Calculated properties

Al₃CuNiPt (space group P3m1, trigonal), ε_[11̄00] = -2.4%, uniaxial by HSE06 => average volume per atom 13.0 Å³/atom
Zn₄Hg₂S₃Se₃ (space group P3m1, trigonal) by Stillinger-Weber (force field) => average volume per atom 23.0 Å³/atom
ZnCd₃Te₂S₂ (space group Pmm2, orthorhombic) by vdW-DF-cx => average volume per atom 28.3 Å³/atom
8H-SiC (space group P6₃mc, hexagonal) by PET-OMAD-S (machine-learned potential) => average volume per atom 10.3 Å³/atom; vs lab value: volume 10.34 Å³/atom (8-layer polytype, diffraction)
HgCdS₂ (space group I4̄2d, tetragonal) by optB88-vdW => average volume per atom 26.8 Å³/atom
CaBi2SnO6 (space group R3), +1% uniaxial strain along [11-20] by SCAN+rVV10 => average volume per atom 14.6 Å³/atom
AlB₃N₄ (space group P4̄3m, cubic), ε_[111] = +1.5%, uniaxial by PBEsol => average volume per atom 7.0 Å³/atom
InBa₂O₃F (space group P4/nmm, tetragonal) by HSE06 => average volume per atom 17.3 Å³/atom
AlB2-type MnB₂, ε_[11̄00] = +0.75%, uniaxial by HSE06 => average volume per atom 8.3 Å³/atom; vs lab value: unstrained MnB2 (P6/mmm): volume 7.93 Å³/atom (diffraction)
Pt₂BaAs₂ (space group I4/mmm, tetragonal) by r2SCAN => average volume per atom 21.9 Å³/atom
Pd₃Zr (space group Pm3̄m, cubic) by r2SCAN => average volume per atom 16.0 Å³/atom; vs lab value: Pd3Zr (P63/mmc): volume 15.74 Å³/atom (diffraction)
NaLi5H4At2 (space group C222) by HSE06 => average volume per atom 15.8 Å³/atom